## tungsten sulfide WS2 (No. 205), at 0.5 GPa
rev-vdW-DF2 results
DOS near EF (about ±0.4 eV): 1.031 states/eV per atom
ΔH relative to R3m: 651.5 meV/atom

## TaNbW2S4Se4 (P-6m2)
GFN1-xTB (tight binding) results
DOS near EF (about ±0.4 eV): 0.546 states/eV per atom

## W2Hf2S3Te5 (No. 6)
r2SCAN+rVV10 results
DOS near EF (about ±0.4 eV): 0.513 states/eV per atom

## iron chromium sulfide FeCr2S4 (No. 227), at 5 GPa
r2SCAN meta-GGA results
DOS near EF (about ±0.4 eV): 0.364 states/eV per atom
spin polarization near EF: 96.53 %
highest spin magnetic moment among all atomic sites: 3.208 Bohr magnetons
observed: FeCr2S4 (Fd-3m) at ambient pressure: ordered moment = 3.69 μB (for Fe, 4 K, neutron powder diffraction)

## hafnium zirconium niobium oxide HfZr2NbO8 (No. 115)
DFT (PBE) results
remark: doubtful
DOS near EF (about ±0.4 eV): 0.254 states/eV per atom

## HfZr4S5Se5 (No. 156), lattice fixed to that of HfTi4S5Se5
PBE+D3(BJ) results
DOS near EF (about ±0.4 eV): 0.190 states/eV per atom

## chromium indium oxide CrIn2O4 (No. 227)
DFT-LDA results
remark: not the ground state; doubtful
DOS near EF (about ±0.4 eV): 0.477 states/eV per atom

## hexagonal Mn5Si3
AM05 results
DOS near EF (about ±0.4 eV): 0.974 states/eV per atom
spin polarization near EF: -0.74 %
highest spin magnetic moment among all atomic sites: 2.715 Bohr magnetons
observed: ordered moment = 2.3 μB (for Mn, the largest of the sites' moments)